Computed values

As measured, MgGeN2 (Pna21) has a band gap of 4.28 eV (film, optical transmittance). HSE06@PBE predicts that MgGeN2 (P3m1) (under -2.25% of biaxial strain in the (0001) plane (on the ordered crystal's own axes)) has a calculated maximum gap around the Fermi energy of 1.738 eV and a calculated energy gap between occupied and unoccupied states of 1.738 eV. DFT (PBEsol) gives Ga_Ti in TiSnO4 (F-43m, #216) (1/4 substitution) a calculated maximum gap around the Fermi energy of 3.389 eV and a calculated energy gap between occupied and unoccupied states of 0.000 eV. PBE0@PBE predicts that Ga2Al2P3As (Pm) has a calculated maximum gap around the Fermi energy of 2.595 eV and a calculated energy gap between occupied and unoccupied states of 2.595 eV. HSE06@PBE predicts that Vac_H^{0} (next to 1 P) in H4PF (P63mc, #186) (36-atom supercell) (remark: doubtful) has a calculated maximum gap around the Fermi energy of 3.279 eV. HSE06@PBE gives Mg3ZnO4 (Cmmm, #65) a calculated maximum gap around the Fermi energy of 5.003 eV and a calculated energy gap between occupied and unoccupied states of 5.003 eV. Experimentally, undoped LaLuO3 (perovskite, Pnma) has an optical gap of 5.6 eV. hybrid DFT (HSE06) predicts that Cl substituting for O (4-fold site) in LaLuO3 (Pnma) (4.17% Cl) (remark: doubtful: the k-mesh, or the interpolation on it, may be too coarse) has a calculated maximum gap around the Fermi energy of 5.738 eV, a total spin moment ms of the cell of 1 μ_B and a maximum local spin moment of 0.166 μ_B. hybrid DFT (HSE06) predicts that Vac_Mg^{0} in MgZnSe2 (P3m1, #156) (36-atom supercell) has a calculated maximum gap around the Fermi energy of 2.225 eV, a calculated energy gap between occupied and unoccupied states of 0.197 eV, a total spin moment ms of the cell of 2 μ_B and a maximum local spin moment of 0.299 μ_B. DFT (r2SCAN) predicts that C_N (next to 1 Al and 3 Ga) in GaAlN2 (P3m1, #156) (1/16 substitution) has a calculated maximum gap around the Fermi energy of 2.845 eV and a calculated energy gap between occupied and unoccupied states of 0.000 eV.